Mg3Hf2TiIr3Ga3 (Imm2), +3.6% biaxial strain in the (001) plane by HISS -> calculated smallest direct gap 1.698 eV
monoclinic Be2Pb2BiSb3 (C2) by hybrid DFT (HSE06) -> mean density of states in a window of roughly ±0.2 eV centred on E_F 0.059 states/eV per atom
monoclinic CoBr3 (C2/m) by r2SCAN+rVV10 -> V/N 24.1 Å3/atom
L12 MnPt3 by PET-OMat-S (machine-learned potential) (remark: without LO-TO splitting) -> highest Γ-point phonon frequency 196 cm⁻¹
trigonal Ti6N (P-31m), +0.5% equibiaxial strain in (0001) by GFN1-xTB (tight binding) -> V/N 15.7 Å3/atom
ScAl4N5 (I-4m2) by vdW-DF-cx -> V/N 11.3 Å3/atom
Al5N2P3 (R3m) by DFT (r2SCAN) -> wavenumber of the lowest-lying optical phonon at the Brillouin zone centre (negative if imaginary) 79.34 cm⁻¹
Zr2AlIn (I4/mmm) by DFT (PBEsol) -> c13 86.58 GPa, c33 152.0 GPa, c44 93.21 GPa, orientationally averaged unscreened plasma frequency 4.429 eV, in-plane Drude plasma frequency 4.893 eV, unscreened plasma frequency along c 3.312 eV
rhombohedral NaRhF6 (R-3) by DFT (PBEsol) (remark: without LO-TO splitting) -> highest Γ-point phonon frequency 631 cm⁻¹
MgCd5Te6 (R3) by hybrid DFT (HSE06) -> calculated bandgap 1.83 eV
alpha-GeTe (R3m), -2.4% equibiaxial strain in (10-10) by mBEEF -> ΔE vs. the undeformed cell 2.976 meV atom⁻¹, mean in-plane stress (negative in compression) -1.351 GPa
monoclinic CsRbH2S2 (Pm), -0.75% equibiaxial strain in (100) by hybrid DFT (HSE06) (remark: doubtful: the differences between the cells may be largely numerical noise or rounding; without LO-TO splitting) -> highest Γ-point phonon frequency 2686 cm⁻¹
tetragonal SnCd4Se5 (I-4) by hybrid DFT (HSE06) (remark: without LO-TO splitting) -> highest Γ-point phonon frequency 178 cm⁻¹
monoclinic Ga2FeAsS3 (Cm) by DFT (r2SCAN) (remark: not the ground state; doubtful: the gap is so narrow that the bands may be crossed or inverted) -> calculated bandgap 0.06 eV
tetragonal AgCuAsO4 (I-4) by DFT (PBEsol) (remark: without LO-TO splitting) -> highest Γ-point phonon frequency 738 cm⁻¹
monoclinic Rb2TiBr4I2 (C2/m) by hybrid DFT (HSE06) (remark: doubtful) -> CBM effective mass 2.07 m_e
anatase TiO2, uniaxially strained by +1.6% along [001] by DFT-LDA -> calculated smallest direct gap 2.421 eV [expt.: unstrained TiO2 (anatase, I41/amd): smallest direct gap = 3.98 eV (experiment quoted from earlier work)]
hexagonal LaCu2Sn3 (P6/mmm) by MACE-MPA-0 (machine-learned potential) -> bulk modulus B 66 GPa
wurtzite InAs (P63mc), -0.8% uniaxial strain along [0001] by PET-MAD-S 1.6+D3(BJ) (machine-learned potential) -> V/N 27.9 Å3/atom [expt.: unstrained InAs (F-43m): volume = 27.79 Å³/atom (diffraction)]
cubic TiS2 (Fd-3m), -0.75% equibiaxial strain in (110) by PET-MAD-S 1.6+D3(BJ) (machine-learned potential) -> ΔE vs. the undeformed cell 0.822 meV atom⁻¹, mean in-plane stress (negative in compression) -0.956 GPa
Pb2SSe (P-4m2) by DFT (r2SCAN) -> orientationally averaged effective hole mass (harmonic average) 0.580 m_e
tetragonal Ta2WNi (P4/mmm) by DFT-LDA -> V/N 15.1 Å3/atom
tetragonal Fe3GaSi2 (P4/mmm) by DFT (r2SCAN) -> V/N 10.6 Å3/atom
tetragonal KCoO2 (P4/nmm) by r2SCAN-L (remark: not the ground state) -> magnetization M 1.00 μ_B/atom
trigonal MoBr6 (P-31m), under an applied pressure of 1.5 GPa by rVV10 (remark: without LO-TO splitting) -> highest Γ-point phonon frequency 225 cm⁻¹
hexagonal delafossite ScCuO2 by PBEsol+U -> V/N 12.6 Å3/atom [expt.: volume = 12.77 Å³/atom (50 K, diffraction)]
tetragonal Zr2AuAg (P4/mmm) by DFT (r2SCAN) -> mean density of states in a window of roughly ±0.2 eV centred on E_F 1.089 states/eV per atom, mean Fermi velocity ⟨v_F⟩ 4.539 10⁵ m/s, orientationally averaged unscreened plasma frequency 6.564 eV, in-plane Drude plasma frequency 6.904 eV, unscreened plasma frequency along c 5.826 eV, product of resistivity and electron mean free path, averaged over directions 6.632 10⁻¹⁶ Ω m²
cubic SrPb3S4 (Pm-3m) by DFT-LDA -> V/N 25.1 Å3/atom
Ag3Cu (Pmm2) by DFT (r2SCAN) -> V/N 16.0 Å3/atom
monoclinic In4AlGaN6 (Pm), uniaxially strained by -1% along [100] by DD-r2SCANH -> calculated smallest direct gap 1.493 eV
orthorhombic Ta3W2Nb (Cmm2) by DFT (r2SCAN) -> room-temperature resistivity 15.8 μΩ·cm
Fe5Ni (P4/mmm), +3% uniaxial strain along [001], other dimensions held by HISS (remark: not the ground state; doubtful: the cells may be in different spin or electronic states, so their differences needn't come from the stated change) -> mean density of states in a window of roughly ±0.2 eV centred on E_F 0.374 states/eV per atom, spin polarization near the Fermi level -37.72 %, maximum site-projected spin moment 3.245 μ_B, ΔE vs. the undeformed cell -7.604 meV atom⁻¹, uniaxial stress σ (positive in tension) 3.142 GPa